Simulation summary

Q: What does MACE-MPA-0 (machine-learned potential) give for Ta$_{2}$NbN$_{3}$ [Amm2, #38] (remark: without LO-TO splitting)?
A: The top zone-centre optical mode is 527 cm^-1.

Q: What does HSE06@PBE give for CdTeMoO$_{6}$ [P$\bar{4}$2$_{1}$m, #113]?
A: The calculated E$_{g}$^dir is 4.782 eV.
Experimentally, it has a band gap of 3.59 eV (tetragonal).

Q: What does SevenNet-0+D3(BJ) (machine-learned potential) give for the (100) surface of matlockite-type BaFI [P4/nmm] (4.6 Å film)?
A: The surface energy γ is 0.30 J/m².

Task: estimate the WC result for TiOsP [P31m].
Answer: near-Fermi-level density of states (DOS, window half-width ≈ 0.4 eV) 0.618 states/eV per atom

Task: estimate the LDA result for Bi3SbS2Te4 [Cm].
Answer: unit-cell parameter a 19.42 Å, cell length b 4.195 Å, length of lattice vector c 7.254 Å, ρ$_{calc}$ 7.514 g cm⁻³, average nearest-neighbor distance 2.880 Å and conventional unit cell angle β 98.20 degrees

Task: estimate the PET-MAD-S 1.6 (machine-learned potential) result for a neutral vacancy on the Te sublattice (VTe) (next to 2 Mo and 1 W) in ordered W$_{0.5}$Mo$_{0.5}$Te$_{2}$ [Pmma, #51] (24-site supercell, all Δμ = 0 relative to the elemental phases) (remark: doubtful: it includes the strain energy of another functional's geometry).
Answer: formation enthalpy 2.62 eV

Q: What does PBE give for a (10$\bar{1}$0) slab of hafnium mononitride [P6$_{3}$/mmc, #194] (film thickness 8.2 Å)?
A: The surface energy γ is 2.05 J/m².

Q: What does PBE give for Y$_{2}$ScGaAlN$_{5}$ [Cm, #8]?
A: The calculated energy band gap is 0.92 eV.

Task: estimate the PBE+D3(BJ) result for a 2D form of SbScSe$_{2}$Te [R3m, #160] (1 monolayer) (remark: doubtful).
Answer: VBM depth below vacuum 4.61 eV

Task: estimate the PBEsol result for a Sb substitutional on vanadium (Sb$_\text{V}$) in rutile vanadium dioxide [P4$_{2}$/mnm, #136] (1 out of 8) (remark: doubtful).
Answer: energy of substitution 3.54 eV

Q: What does PBE give for a (001) slab of MoPt$_{2}$ [Immm, #71] (film thickness 4.2 Å)?
A: The surface energy γ is 2.38 J/m².

Q: What does LDA give for a 2D form of ordered In$_{0.5}$Ga$_{0.5}$S [P6$_{3}$mc, #186] (1 monolayer) (remark: doubtful: it includes the strain energy of another functional's geometry)?
A: The formation energy from the elements is -0.63 eV/atom.

Q: What does PBEsol give for the (11-20) surface of CuZnSe2 [R3m] (3.9 Å film)?
A: The surface energy γ is 0.44 J/m².

Task: estimate the RPBE result for a neutral vacancy on the Si sublattice (VSi) in nickel disilicide [Fm$\bar{3}$m, #225] (supercell size: 24 atoms, chemical potential limit: Ni-rich) (remark: doubtful: it includes the strain energy of another functional's geometry).
Answer: formation enthalpy 0.28 eV

Task: estimate the LDA result for a C substitutional on As (CAs) in omeiite (OsAs$_{2}$) [Pnnm, #58] (1 out of 16).
Answer: calculated gap between the highest occupied and lowest unoccupied levels 0.000 eV

Q: What does PBE give for a (100) slab of rutile tungsten dioxide (film thickness 10.0 Å)?
A: The surface energy γ is 1.49 J/m².

Task: estimate the WC result for a neutral vacancy on the Zr sublattice (VZr) in a sheet of HfZrO$_{3}$Te (24-site supercell) (remark: doubtful).
Answer: vacuum work function 5.32 eV

Task: estimate the SevenNet-l3i5 (machine-learned potential) result for a neutral O vacancy (site 1 of 2) in YSi2TaO8 [I-4] (24-atom cell, from the pure elements).
Answer: formation enthalpy 5.38 eV

Task: estimate the PBE+D3(BJ) result for La$_{2}$OS$_{2}$ [Pnma, #62] (remark: doubtful: it includes the strain energy of another functional's geometry).
Answer: formation energy from the elements -2.84 eV/atom

Q: What does PBE give for GaBNAs [P3m1, #156]?
A: The calculated energy band gap is 0.00 eV.

Q: What does PBE give for orthorhombic CrVO4 [Cmcm]?
A: The unit-cell parameter a is 5.585 Å, the cell length b is 8.355 Å and the length of lattice vector c is 6.103 Å.
As measured, it has a = 5.589, b = 8.252, c = 5.993 Å (on the paper's own axes).

Q: What does PBEsol give for a Cd substitutional on Bi (CdBi) in Bi$_{2}$Al$_{4}$O$_{9}$ [Pbam, #55] (1 out of 4) (remark: doubtful: the moment doesn't fit the electron count, so bands are partly filled on this k-mesh)?
A: The net magnetic moment of the simulation cell (spin only) is 0.879 Bohr magnetons and the largest local spin magnetic moment μ$_{spin}$ is 0.153 Bohr magnetons.

Task: estimate the LDA result for CdSnSb2 [I-42d] (under +0.75% of biaxial strain in the (001) plane).
Answer: calculated gap between the highest occupied and lowest unoccupied levels 0.022 eV

Task: estimate the PBEsol result for a Mo substitutional on Nb (MoNb) in TaNb$_{2}$CN$_{2}$ [P$\bar{6}$m2, #187] (1 out of 8).
Answer: near-Fermi-level density of states (DOS, window half-width ≈ 0.4 eV) 0.338 states/eV per atom

Task: estimate the PET-OMAD-S (machine-learned potential) result for SnGeS2 [Cm].
Answer: formation energy from the elements -0.36 eV/atom

Task: estimate the MACE-MPA-0 (machine-learned potential) result for YCo$_{4}$Ni [Cmmm, #65].
Answer: formation energy from the elements -0.13 eV/atom

Task: estimate the PBE+D3 result for a (11$\bar{2}$0) slab of CuPt-ordered GaP$_{0.5}$As$_{0.5}$ [R3m, #160] (film thickness 4.0 Å).
Answer: VBM depth below vacuum 5.48 eV

Task: estimate the PBEsol result for a P substitutional on C (PC) (next to 4 Nb and 2 Ta) in Ta$_{2}$NbC$_{3}$ [I4/mmm, #139] (1 out of 15).
Answer: unit-cell parameter a 3.170 Å, length of lattice vector c 13.47 Å, avg. dopant–NN distance (6 neighbors) 2.407 Å and change in cell volume per atom 2.909 %

Task: estimate the r²SCAN+D3(BJ)-ATM result for a neutral vacancy on the La sublattice (VLa) in La$_{2}$Al$_{2}$I [P6$_{3}$/mmc, #194] (40-site supercell, all Δμ = 0 relative to the elemental phases).
Answer: formation enthalpy 2.97 eV

Q: What does PBE give for a (001) slab of copper diphosphide [P2$_{1}$/c, #14] (film thickness 13.9 Å)?
A: The surface energy γ is 1.13 J/m².

Q: What does PBE+D4 give for the (110) surface of CsCl-type RbI [Pm-3m] (12.3 Å film)?
A: The electron affinity is 1.70 eV.
In the lab, RbI (Fm-3m) shows an electron affinity of 1.1 eV.

Q: What does PBEsol give for a (10$\bar{1}$0)-oriented film of aluminum nitride (approximately 8 Å thick, with B on the outermost Al sites)?
A: The electron affinity is 3.22 eV.